First-principles data

DFT-HSE06 gives RbYIn2Br6 [R3, rhombohedral] a lattice constant a of 8.202 Å, a lattice constant c of 21.10 Å, a density of 3.580 g/cm³, a mean distance to the nearest neighbour of 2.957 Å, a shortest distance from In to its first shell of neighbours of 3.262 Å and a longest distance from In to its first shell of neighbours of 3.471 Å.
DFT-r2SCAN predicts that Tl2AsBi [I-42d] has a lattice constant a of 6.607 Å, a lattice constant c of 13.06 Å, a density of 8.071 g/cm³ and a mean distance to the nearest neighbour of 2.795 Å.
DFT-r2SCAN predicts that CaLaPd2As2 [P-3m1, trigonal] (-0.75% (0001) biaxial strain) has a lattice constant a of 4.280 Å, a lattice constant c of 8.210 Å, a density of 6.905 g/cm³, a mean distance to the nearest neighbour of 2.710 Å, a shortest distance from Ca to its first shell of neighbours of 3.166 Å and a longest distance from Ca to its first shell of neighbours of 3.221 Å.
DFT-r2SCAN predicts that ordered In0.75Ga0.25As0.25Sb0.75 [Pm, monoclinic] has a lattice constant a of 6.341 Å, a lattice constant b of 4.480 Å, a lattice constant c of 8.964 Å, a density of 5.571 g/cm³, a mean distance to the nearest neighbour of 2.665 Å and a β of the conventional cell of 90.10 °.
DFT-PBEsol gives CdZnS2 [P-4m2] (+0.8% biaxial strain in the (110) plane) a lattice constant a of 3.926 Å, a lattice constant c of 11.41 Å, a density of 4.568 g/cm³, a mean distance to the nearest neighbour of 2.407 Å, a shortest distance from Cd to its first shell of neighbours of 2.511 Å and a longest distance from Cd to its first shell of neighbours of 2.516 Å.
DFT-r2SCAN gives In3Al2As2Sb3 [R3m] (-3% biaxial strain in the (0001) plane) a lattice constant a of 4.252 Å, a lattice constant c of 55.13 Å, a density of 5.271 g/cm³, a mean distance to the nearest neighbour of 2.628 Å, a shortest distance from Sb to its first shell of neighbours of 2.657 Å and a longest distance from Sb to its first shell of neighbours of 2.793 Å.
DFT-HSE06 gives In4Al3P5As2 [R3m] (at 4 GPa) a lattice constant a of 4.012 Å, a lattice constant c of 68.98 Å, a density of 4.377 g/cm³, a mean distance to the nearest neighbour of 2.415 Å, a shortest distance from P to its first shell of neighbours of 2.324 Å and a longest distance from P to its first shell of neighbours of 2.521 Å.
DFT-r2SCAN predicts that AlInBi4Se8 [P2/m] (-1% uniaxial strain along [100]) has a lattice constant a of 7.497 Å, a lattice constant b of 3.858 Å, a lattice constant c of 13.34 Å, a density of 6.931 g/cm³, a mean distance to the nearest neighbour of 2.709 Å and a shortest distance from In to its first shell of neighbours of 2.739 Å.
rev-vdW-DF2 gives Ca2MnI6 [P-31m, trigonal] (under 0.5 GPa) a lattice constant a of 7.468 Å, a lattice constant c of 6.819 Å, a density of 4.520 g/cm³, a mean distance to the nearest neighbour of 2.960 Å, a shortest distance from I to its first shell of neighbours of 2.921 Å and a longest distance from I to its first shell of neighbours of 3.097 Å.
PBE+U gives Fe6OF11 [Amm2, orthorhombic] a lattice constant a of 3.238 Å, a lattice constant b of 20.52 Å and a lattice constant c of 6.775 Å.
DFT-r2SCAN gives Nb4Mo8IrRh3 [Cm, monoclinic] (+1.5% (001) biaxial strain) a lattice constant a of 10.20 Å, a lattice constant b of 10.17 Å, a lattice constant c of 7.091 Å, a density of 10.54 g/cm³, a mean distance to the nearest neighbour of 2.584 Å and a shortest distance from Mo to its first shell of neighbours of 2.490 Å.
DFT-HSE06 gives La2YIn3S6 [C2/m, monoclinic] (+0.75% (010) biaxial strain) a lattice constant a of 7.259 Å, a lattice constant b of 12.41 Å, a lattice constant c of 7.894 Å, a density of 4.433 g/cm³, a mean distance to the nearest neighbour of 2.898 Å and a shortest distance from S to its first shell of neighbours of 2.757 Å.
DFT-r2SCAN gives PdPt4 [C2/m, monoclinic] ([010] axis strained uniaxially by -1%) a lattice constant a of 9.273 Å, a lattice constant b of 2.752 Å, a lattice constant c of 6.841 Å, a density of 19.36 g/cm³, a mean distance to the nearest neighbour of 2.752 Å and a shortest distance from Pd to its first shell of neighbours of 2.752 Å.
rev-vdW-DF2 gives Fe2AsI [R3m, rhombohedral] (remark: doubtful: the run may have ended in a false, metastable or unconverged electronic or spin state) a lattice constant a of 3.623 Å, a lattice constant c of 22.02 Å, a density of 6.237 g/cm³, a mean distance to the nearest neighbour of 2.469 Å, a shortest distance from As to its first shell of neighbours of 2.386 Å and a longest distance from As to its first shell of neighbours of 2.431 Å.
Experimentally, SNF (P-421c) has a = 9.193, c = 4.299 Å (structure refinement). r2SCAN+D3(BJ) predicts that SNF [P-42_1c, tetragonal] (remark: doubtful: two programs disagree under rev-vdW-DF2) has a lattice constant a of 9.029 Å, a lattice constant c of 4.132 Å and a longest distance from N to its first shell of neighbours of 1.647 Å.
Measurements on ZnTe (sphalerite type, F-43m) find a density of 5.641 g/cm³ (298 K, X-ray diffraction). DFT-HSE06 predicts that ZnTe [P42/mnm] has a lattice constant a of 7.483 Å, a lattice constant c of 4.363 Å, a density of 5.247 g/cm³, a mean distance to the nearest neighbour of 2.639 Å, a shortest distance from Te to its first shell of neighbours of 2.639 Å and a longest distance from Te to its first shell of neighbours of 2.694 Å.
Experimentally, unstrained Fe0.9Ge0.1 (α solid solution, Im-3m) has a density of 7.97 g/cm³ (heat treated at 1000 C). DFT-PBEsol predicts that Fe9Ge [C2/m, monoclinic] ([001] axis strained uniaxially by +2.4%) has a lattice constant a of 11.92 Å, a lattice constant b of 3.961 Å, a lattice constant c of 4.996 Å, a density of 8.432 g/cm³, a mean distance to the nearest neighbour of 2.414 Å and a shortest distance from Fe to its first shell of neighbours of 2.402 Å.
DFT-HSE06 predicts that CsKMoOF5 [Imm2] (+2% biaxial strain in the (010) plane) has a lattice constant a of 6.503 Å, a lattice constant b of 6.244 Å, a lattice constant c of 9.445 Å, a density of 3.281 g/cm³, a mean distance to the nearest neighbour of 2.130 Å and a shortest distance from Cs to its first shell of neighbours of 3.146 Å.
DFT-r2SCAN predicts that Co4CuAl5 [R-3m] (+1% biaxial strain in the (0001) plane) has a lattice constant a of 4.064 Å, a lattice constant c of 24.63 Å, a density of 6.139 g/cm³, a mean distance to the nearest neighbour of 2.431 Å, a shortest distance from Co to its first shell of neighbours of 2.417 Å and a longest distance from Co to its first shell of neighbours of 2.886 Å.
Experimentally, C6H8N2O2 (P21/c) has a = 3.997, b = 8.918, c = 8.925 Å (single crystal, 173 K, single-crystal X-ray diffraction, on the paper's own axes). r2SCAN+D3(BJ) predicts that C6H8N2O2 [P2_1/c, monoclinic] (under 4.5 GPa) has a lattice constant a of 3.578 Å, a lattice constant b of 8.579 Å, a lattice constant c of 8.466 Å, a density of 1.814 g/cm³, a mean distance to the nearest neighbour of 1.159 Å and a shortest distance from C to its first shell of neighbours of 1.080 Å.
DFT-HSE06 predicts that CdZn5Se4Te2 [P31m] (+0.8% biaxial strain in the (0001) plane) has a lattice constant a of 7.294 Å, a lattice constant c of 6.832 Å, a density of 5.330 g/cm³, a mean distance to the nearest neighbour of 2.525 Å, a shortest distance from Se to its first shell of neighbours of 2.473 Å and a longest distance from Se to its first shell of neighbours of 2.688 Å.
DFT-r2SCAN predicts that Hf4NbC4 [I4/m] (-2% biaxial strain in the (001) plane) has a lattice constant a of 7.111 Å, a lattice constant c of 4.682 Å, a density of 11.99 g/cm³, a mean distance to the nearest neighbour of 2.179 Å, a shortest distance from Hf to its first shell of neighbours of 2.174 Å and a longest distance from Hf to its first shell of neighbours of 2.343 Å.
DFT-r2SCAN predicts that Al2Ti2O7 [C2/c, monoclinic] (under 12 GPa) has a lattice constant a of 6.637 Å, a lattice constant b of 7.324 Å, a lattice constant c of 9.821 Å, a density of 3.841 g/cm³, a mean distance to the nearest neighbour of 1.771 Å and a shortest distance from O to its first shell of neighbours of 1.753 Å.
DFT-r2SCAN gives La2Cu3ZnSn4 [P-4m2, tetragonal] a lattice constant a of 4.508 Å, a lattice constant c of 10.76 Å, a density of 7.661 g/cm³, a mean distance to the nearest neighbour of 2.760 Å, a shortest distance from Cu to its first shell of neighbours of 2.535 Å and a longest distance from Cu to its first shell of neighbours of 2.674 Å.